Computed values

Crystal	Space group	Case	Method	Remark	Result	measured
CrTi2NbN4	R3m, no. 160	cell parameters taken from CrV2NbN4	DFT-r2SCAN	-	mean density of states in a window of roughly ±0.2 eV centred on EF 0.381 states/eV per atom; near-EF spin polarization 3.92 %; largest local magnetic moment (spin contribution) 2.610 Bohr magnetons	-
body-centered cubic Ru	-	-	DFT-PBEsol	-	mean density of states in a window of roughly ±0.2 eV centred on EF 1.898 states/eV per atom; average Fermi velocity 3.784 10⁵ m/s; energy relative to fcc 547.4 meV per atom	-
SnGe2STe2	P-3m1, no. 164	at 3 gigapascals	MS2	-	mean density of states in a window of roughly ±0.2 eV centred on EF 0.067 states/eV per atom	-
Sc4Sb3Se	Cmmm, no. 65	(001) in-plane biaxial strain of -0.5%	DFT-PBEsol	-	mean density of states in a window of roughly ±0.2 eV centred on EF 0.317 states/eV per atom; E_strained − E_unstrained 0.574 meV per atom; half-trace of the in-plane stress tensor (compression negative) -0.730 GPa	-
AgAu2In	Cmc21	-	rev-vdW-DF2	-	mean density of states in a window of roughly ±0.2 eV centred on EF 0.294 states/eV per atom	-
Ca3ScAu4	P4/mmm, no. 123	(001) in-plane biaxial strain of -1.5%	r²SCAN-L	-	mean density of states in a window of roughly ±0.2 eV centred on EF 0.725 states/eV per atom	-
ordered Cd0.8Mg0.2O	I4/m, no. 87	-	DFT-PBEsol	-	mean density of states in a window of roughly ±0.2 eV centred on EF 0.117 states/eV per atom	-
YLu2Au3	P4/mmm	-	rev-vdW-DF2	-	mean density of states in a window of roughly ±0.2 eV centred on EF 0.511 states/eV per atom	-
CaZnBiSb	I4/mmm	+0.5% biaxial strain in the (100) plane	DFT-HSE06	-	mean density of states in a window of roughly ±0.2 eV centred on EF 0.118 states/eV per atom; E_strained − E_unstrained 0.294 meV per atom; half-trace of the in-plane stress tensor (compression negative) 0.326 GPa	-
Y2Ni4AlSi3	P-4m2, no. 115	(001) in-plane biaxial strain of -1.6%	vdW-DF-C09	doubtful	mean density of states in a window of roughly ±0.2 eV centred on EF 0.554 states/eV per atom	-
Pt4Cu3	R3, no. 146	-1% axial strain in the [1-100] direction	DFT-r2SCAN	-	mean density of states in a window of roughly ±0.2 eV centred on EF 0.752 states/eV per atom; E_strained − E_unstrained 0.854 meV per atom; σ (uniaxial, tension positive) -1.917 GPa	-
NaCa2Ga4	Immm	-2.25% biaxial strain in the (100) plane, other dimensions held	DFT-PBEsol	-	mean density of states in a window of roughly ±0.2 eV centred on EF 0.425 states/eV per atom; half-trace of the in-plane stress tensor (compression negative) -3.042 GPa	-
Mn3Ge	Pm-3m	-	DFT-r2SCAN	-	mean density of states in a window of roughly ±0.2 eV centred on EF 0.609 states/eV per atom; average Fermi velocity 2.721 10⁵ m/s; near-EF spin polarization -38.43 %; largest local magnetic moment (spin contribution) 3.098 Bohr magnetons	Mn3Ge (P63/mmc): ordered moment = 2.5 μB (for Mn, roughly, at 100 K, by neutron diffraction, on a powder)
ordered Al0.5In2.5Zr2	P4/mmm, no. 123	-	DFT-HSE06	-	mean density of states in a window of roughly ±0.2 eV centred on EF 0.423 states/eV per atom	-
AlSe2	P-3m1, no. 164	-	PBEsol+D3(BJ)	-	mean density of states in a window of roughly ±0.2 eV centred on EF 0.664 states/eV per atom; average Fermi velocity 5.305 10⁵ m/s	-
In2AlSe4	I-4, no. 82	(001) in-plane biaxial strain of +1.5%	MGGAC	-	mean density of states in a window of roughly ±0.2 eV centred on EF 0.345 states/eV per atom	-
Ta2W3N5	Amm2, no. 38	(001) in-plane biaxial strain of +1%	DFT-PBEsol	-	mean density of states in a window of roughly ±0.2 eV centred on EF 0.399 states/eV per atom; E_strained − E_unstrained 5.125 meV per atom; half-trace of the in-plane stress tensor (compression negative) 7.817 GPa	-
Rh7Co	Fm-3m	-	HISS	not the ground state	mean density of states in a window of roughly ±0.2 eV centred on EF 0.568 states/eV per atom; near-EF spin polarization 12.12 %; arithmetic mean of the Voigt and Reuss shear moduli 150.4 GPa; VRH-averaged elastic modulus E 379.6 GPa; elastic tensor component C11 409.7 GPa; elastic tensor component C12 192.9 GPa	-
ZrVCu2Sn4	P4mm, no. 99	cell parameters taken from ZrVCu2Ge4	DFT-r2SCAN	-	mean density of states in a window of roughly ±0.2 eV centred on EF 0.231 states/eV per atom; arithmetic mean of the Voigt and Reuss shear moduli 101.6 GPa; VRH-averaged elastic modulus E 269.7 GPa; elastic tensor component C11 382.8 GPa; elastic tensor component C12 288.0 GPa; elastic tensor component C13 188.6 GPa	-
Pt5PbP	P4/mmm, no. 123	(110) in-plane biaxial strain of +2.4%	DFT-r2SCAN	-	mean density of states in a window of roughly ±0.2 eV centred on EF 0.354 states/eV per atom; E_strained − E_unstrained 19.86 meV per atom; half-trace of the in-plane stress tensor (compression negative) 7.637 GPa	-
TaPtSe3Te	Cm, no. 8	-	r²SCAN+rVV10	-	mean density of states in a window of roughly ±0.2 eV centred on EF 0.552 states/eV per atom	-
GaSe	Fm-3m, no. 225	-	PBEsol+D3(BJ)	-	mean density of states in a window of roughly ±0.2 eV centred on EF 0.379 states/eV per atom; average Fermi velocity 10.67 10⁵ m/s; energy relative to the I4/mmm phase -1.88 meV per atom	-
CeNiCd	P-62m, no. 189	-	HSE12s	-	mean density of states in a window of roughly ±0.2 eV centred on EF 0.834 states/eV per atom	-
Ru3Si	Fm-3m, no. 225	-	DFT-HSE06	-	mean density of states in a window of roughly ±0.2 eV centred on EF 0.399 states/eV per atom; near-EF spin polarization 74.89 %; largest local magnetic moment (spin contribution) 2.141 Bohr magnetons	-